DFT results

Crystal; Symmetry; Case; Method; Theoretical Eg (direct) [eV]; expt.
monoclinic Ag₂SiSe₃; P2₁/c, #14; [010] axis strained uniaxially by -2.4%; LAK; 1.658; -
monoclinic Mg₂Zn₂SeTe₃; Cm, #8; constrained to the Mg₂Zn₂STe₃ lattice; B3LYP; 2.654; -
monoclinic Y₇InO₁₂; Pm, #6; -; HSE06; 3.973; -
monoclinic Sn₅GeAs₆; Cm, #8; -; HISS; 0.754; -
Ga3B2As5; Imm2; -; BLYP; 0.787; -
monoclinic K₂LuGaO₄; P2/m, #10; -; AM05; 2.429; -
M'-YTaO₄; P2/c, #13; -; CAM-B3LYP; 9.313; YTaO4 (C2/c): band gap 5.0 eV (transmittance)
GaAl4As4Sb; I-4m2; -; HSE06; 1.662; -